First-principles data

a hybrid's calculation of manganese's light (HSE06 ΔSCF on r2SCAN+U's structure, scaled to measurement) predicts that Rb2Zn3F8 (space group C2/m) has an energy of Mn²⁺'s emission of 2.044 eV.
r2SCAN meta-GGA gives the (210) face of barite-type barium manganate(VI) a surface energy of 0.3 J/m2.
r2SCAN meta-GGA gives Ru2Be2Al (space group I4/mmm) a density of 7.25 g/cm³, an energy above competing phases of 260 meV/atom, a cohesive energy of 5.11 eV/atom and a states at Fermi level of 0.70 per eV per atom.
r2SCAN+rVV10 gives Sr2Pd2Sn (space group Fdd2) an elongation of the equilibrium shape of 1.04, a flatness of the equilibrium shape of 1.077, a share of the equilibrium shape on its main form of face of 30 %, a mean surface energy of the equilibrium shape of 0.99 J/m², a formation energy of a 5 nm particle of -0.587 eV per atom and a sphericity of the equilibrium shape of 0.97.
r2SCAN meta-GGA gives Mg15Hf48BiN16 (space group Fmm2) a volume of 18 Å³/atom.
r2SCAN+U predicts that Cu20O8(AsO4)7(SeO4) (space group P1) (remark: the magnetic order is undecided) has a net magnetic moment of 0.1 μB/atom.
r2SCAN+rVV10 predicts that CsSc2Br6 (space group C2/m) has a formation energy of -1.9 eV/atom.
RPA, on RPBE's structures gives the (001) surface of Fe2Al3 (space group I4/mmm) (sites: 1) an adsorption energy of H in the RPA of -0.09 eV.
r2SCAN meta-GGA gives CoPdP (space group P4/nmm) a volume of 12 Å³/atom.
HSE06+MBD-FI (on r2SCAN+D3's structures) predicts that Ga4Se3S (space group P-6m2) (scheme: MBD-FI, parts: layers) has an exfoliation energy in HSE06+MBD-FI of 12.4 meV/Å².
r2SCAN meta-GGA gives the (110) surface of Er4OsBr4 (space group C2/c) (remark: 4f levels left out) an ionization energy of 3.2 eV.
r2SCAN meta-GGA gives a chlorine interstitial (Cl_i) in LuAM (space group P21/c) (remark: with the framework broken) a binding energy of one added Cl atom of -1.56 eV.